{"compound": "HfAl4C4", "space_group": "R-3m", "method": "r²SCAN", "volume [Å³/atom]": 11.7}
{"compound": "MgTiIrO6", "space_group": "P4_2nm", "method": "r²SCAN+U", "density [g/cm³]": 6.22, "energy above competing phases [meV/atom]": 59}
{"compound": "Li7V2O6F3", "space_group": "C2/m", "method": "r²SCAN+U", "largest atomic moment [μB]": 0.77, "magnetisation [T]": 0.00, "lead of parallel spins over the best other order [meV per magnetic atom]": -12}
{"compound": "Th3As4", "space_group": "I-43d", "system": "temperature: 300", "experiment": "thermal conductivity = 5.44 W/(m K)", "method": "Boltzmann equation in r²SCAN", "mean lattice thermal conductivity at 300 K by the Boltzmann equation in r2SCAN [W/(m K)]": 3.26, "lattice thermal conductivity in its worst direction at 300 K by the Boltzmann equation in r2SCAN [W/(m K)]": 3.26, "ratio of the best direction's lattice thermal conductivity to the worst's at 300 K by the Boltzmann equation in r2SCAN": 1.00, "mean width of the phonons, as a share of their frequency, at 300 K by the Boltzmann equation in r2SCAN [%]": 0.72, "share of the lattice thermal conductivity that is tunnelling between modes at 300 K by the Boltzmann equation in r2SCAN [%]": 3.93}
{"compound": "ordered Sn0.5Ge0.5Te", "space_group": "Cm", "method": "r²SCAN+rVV10", "volume [Å³/atom]": 29.5}
{"compound": "KBaHfNbO6", "space_group": "F-43m", "system": "temperature: 300", "method": "Boltzmann equation in r²SCAN", "mean lattice thermal conductivity in r2SCAN at 300 K [W/(m K)]": 7.5, "lattice thermal conductivity in its worst direction at 300 K by the Boltzmann equation in r2SCAN [W/(m K)]": 7.50, "ratio of the best direction's lattice thermal conductivity to the worst's at 300 K by the Boltzmann equation in r2SCAN": 1.00, "mean width of the phonons, as a share of their frequency, at 300 K by the Boltzmann equation in r2SCAN [%]": 1.80, "share of the lattice thermal conductivity that is tunnelling between modes at 300 K by the Boltzmann equation in r2SCAN [%]": 6.00}
{"compound": "Ca4PtO6", "space_group": "R-3c", "experiment": "volume = 12.87 Å³/atom (296 K, diffraction)", "method": "r²SCAN", "volume [Å³/atom]": 12.8}
{"compound": "Sr2Pb", "space_group": "C2/m", "method": "r²SCAN", "formation energy [eV/atom]": -0.68}
{"compound": "K5CaNi6O12", "space_group": "P1", "method": "r²SCAN+U", "bulk modulus [GPa]": 63}
{"compound": "ordered Ga2Te1.5Se1.5", "space_group": "P1", "method": "r²SCAN+rVV10", "volume [Å³/atom]": 28.1}
{"compound": "LaY3Rh3PtSbTe3", "space_group": "R3m", "method": "Boltzmann equation in r²SCAN+rVV10", "share of the lattice thermal conductivity that is tunnelling between modes at 300 K by the Boltzmann equation in r2SCAN [%]": 4.31, "ratio of the best direction's lattice thermal conductivity to the worst's at 300 K by the Boltzmann equation in r2SCAN": 1.86, "lattice thermal conductivity in its worst direction at 300 K by the Boltzmann equation in r2SCAN [W/(m K)]": 1.95, "mean width of the phonons, as a share of their frequency, at 300 K by the Boltzmann equation in r2SCAN [%]": 0.99, "mean lattice thermal conductivity at 300 K by the Boltzmann equation in r2SCAN [W/(m K)]": 3.07}
{"compound": "Fe6Be3Ga2Si5", "space_group": "P4/mmm", "system": "(110) surface", "method": "PBEsol", "surface energy [J/m2]": 1.85}
{"compound": "Sc2PdSi3", "space_group": "Fmmm", "method": "r²SCAN", "mean screening shift of Pd 3d5/2 [eV]": 0.81}
{"compound": "ZnSiSe3", "space_group": "Cm", "method": "r²SCAN+rVV10", "shear modulus [GPa]": 25, "Young's modulus [GPa]": 62}
{"compound": "Be3SiAs2Se2", "space_group": "P-4m2", "method": "r²SCAN", "magnetic moment [μB/atom]": 0.00}
{"compound": "GePoO4", "space_group": "I4_1/a", "system": "temperature: 300", "method": "r²SCAN", "lattice thermal conductivity along c at 300 K by the Boltzmann equation in r2SCAN [W/(m K)]": 2.92}